formula & symmetry & case & theory & remark & result & lab value \\
\hline
SnP2S6 & R3 & - & B3LYP & it relaxed far from the starting structure & computed direct gap E$_{g}$^dir 2.68 eV & - \\
Li$_{2}$PbGeS$_{4}$ & I$\bar{4}$2m & - & optB88-vdW & - & E$_{form}$ -0.92 eV atom⁻¹ & - \\
Ni$_{3}$S$_{2}$ (nickel subsulfide) & R32 & - & BLYP & - & atomic volume 14.4 A^3/atom & volume 13.50 Å³/atom (diffraction) \\
cobalt triantimonide skutterudite & - & - & optB88-vdW & - & effective isotropic shear modulus μ 56.8 GPa; polycrystalline elastic modulus E 139 GPa; polycrystalline Poisson's ratio ν 0.222; single-crystal elastic constant C11 179 GPa; single-crystal elastic constant C12 35.5 GPa; single-crystal elastic constant C13 35.5 GPa & shear modulus 60 GPa (skutterudite, 298 K, 99% dense), Young's modulus 148 GPa (skutterudite, 298 K, 99% dense), Poisson's ratio 0.23 (skutterudite, 298 K, 99% dense) \\
HgTe (mercury telluride) & F$\bar{4}$3m & - & PBE+D3 & - & ω$_{TO}$(Γ) 108 cm⁻¹ & zone-centre TO phonon 14.6 meV (zincblende, 4 K) \\
B3 aluminum phosphide & - & with r2SCAN cell and atomic positions & r2SCAN with independent particles and G0W0's gap, at long wavelengths & - & n 2.65; optical anisotropy Δn 0.000 & refractive index 3 (zincblende, at 500 nm) \\
claudetite I (arsenic trioxide) & - & structure relaxed with r2SCAN+rVV10 & mTASK & - & computed direct gap E$_{g}$^dir 5.57 eV & band gap 4.0 eV (monoclinic) \\
rhombohedral praseodymium aluminate & - & - & revTPSS & - & effective isotropic shear modulus μ 120 GPa; polycrystalline elastic modulus E 299 GPa; polycrystalline Poisson's ratio ν 0.247; single-crystal elastic constant C11 357 GPa; single-crystal elastic constant C12 133 GPa; single-crystal elastic constant C13 94.9 GPa & - \\
bixbyite yttrium oxide & - & - & HSE06+D3 & - & E$_{form}$ -3.82 eV atom⁻¹ & formation enthalpy -1908.5 kJ/mol, or -3.9561 eV/atom \\
ZrSnS$_{3}$ & Pnma & - & GGA-PBEsol & the highest polar mode's & ω$_{TO}$(Γ) 331 cm⁻¹ & - \\
C15 ZrMo$_{2}$ & - & - & r²SCAN & - & effective isotropic shear modulus μ 60.8 GPa; polycrystalline elastic modulus E 165 GPa; single-crystal elastic constant C11 268 GPa; single-crystal elastic constant C12 162 GPa; single-crystal elastic constant C13 162 GPa; single-crystal elastic constant C33 268 GPa & shear modulus 66.1 GPa (C15 Laves, polycrystal, corrected for porosity, sample contains 5% Mo, pulse-echo ultrasound) \\
trigonal CsTa3O6(SeO3)2 & No. 164 & - & BEEF-vdW & - & a 5.611 Å; unit-cell edge length c 10.964 Å & a = 5.515, c = 10.571 Å (293 K, diffraction) \\
RbTiO(PO$_{4}$) (rubidium titanyl phosphate) & Pna2$_{1}$ & - & rVV10 & - & effective isotropic shear modulus μ 50.7 GPa; polycrystalline elastic modulus E 127 GPa; polycrystalline Poisson's ratio ν 0.249; single-crystal elastic constant C11 155 GPa; single-crystal elastic constant C12 42.8 GPa; single-crystal elastic constant C13 46.8 GPa & - \\
Na$_{2}$Ti$_{2}$As$_{2}$O & I4/mmm & - & LAK & - & local spin moment on Ti 0.53 μ_B & - \\
Ni$_{2}$Mo$_{3}$O$_{8}$ & P6$_{3}$mc & - & r²SCAN & - & atomization energy per atom 5.58 eV atom⁻¹ & - \\
Cu$_{3}$CdTi$_{4}$O$_{12}$ & Im$\bar{3}$ & - & PBE+D3 & - & computed band-gap energy 0.49 eV & - \\
o-Ni$_{4}$B$_{3}$ & - & - & r²SCAN & - & a 11.835 Å; unit-cell parameter b 2.981 Å; unit-cell edge length c 6.512 Å & a = 11.954, b = 2.982, c = 6.568 Å (diffraction, on the paper's own axes) \\
K3B6O10Br & R3m & on the r2SCAN structure & r2SCAN0 & - & computed band-gap energy 7.69 eV & - \\
orthopyroxene manganese metagermanate & - & - & optB88-vdW & in its own antiferromagnetic order & magnetic moment 0.00 μB/atom & - \\
CdCl2-type nickel chloride & - & - & AM05 & it relaxed far from the starting structure & magnetic moment 0.67 μB/atom & - \\
Ba$_{4}$B$_{11}$O$_{20}$F & Cmc2$_{1}$ & - & revPBE & - & atomic volume 13.0 A^3/atom & volume 12.04 Å³/atom (296 K, diffraction) \\
xenotime holmium phosphate & - & - & GGA-PBE & - & a 6.945 Å; unit-cell edge length c 6.033 Å & a = 6.891, c = 6.031 Å (zircon) \\
monoclinic magnesium tungstate & - & - & optB88-vdW & - & atomic volume 11.1 A^3/atom & volume 11.00 Å³/atom (diffraction) \\
BiO(IO3) & Pca21 & - & r2SCANh & - & computed direct gap E$_{g}$^dir 3.93 eV & - \\